Crystal & Symmetry & System & measured & Theory & Result \\
\hline
Na & Im-3m & +4.5% shear strain between [110] and [001] & unstrained Na (bcc, Im-3m): plasma energy 5.71 eV (optical) & DFT (PBE) & electronic DOS in a window of about ±0.2 eV centered on the Fermi energy 0.458 states/eV per atom; average electron speed at the Fermi level 10.72 10⁵ m/s; orientationally averaged unscreened plasma frequency 6.052 eV; mean ρ$_{0}$ × λ over crystal directions 13.92 10⁻¹⁶ Ω m²; strain energy E$_{s}$ 0.942 meV/atom; shear stress τ 0.237 GPa \\
rhombohedral copper indium diselenide (CuInSe$_{2}$) & R-3m & - & CuInSe2 (I-42d): volume 24.24 Å³/atom (diffraction) & PET-OMAD-S (machine-learned potential) & atomic volume 26.0 Å3/atom \\
rhombohedral ZrTa$_{2}$B$_{6}$ & R-3m & - & - & DFT (PBEsol) & volumetric mass density 10.23 g/cm3; ⟨d$_{NN}$⟩ 2.008 angstrom; a-axis length 5.391 angstrom; c 10.02 angstrom; mean interatomic distance between zirconium and its 12 nearest neighbouring atoms 2.457 angstrom; mean interatomic distance between tantalum and its 12 nearest neighbouring atoms 2.452 angstrom \\
antifluorite Mg2Sn & Fm-3m & - & volume 25.80 Å³/atom (diffraction) & DFT (PBEsol) & atomic volume 25.6 Å3/atom \\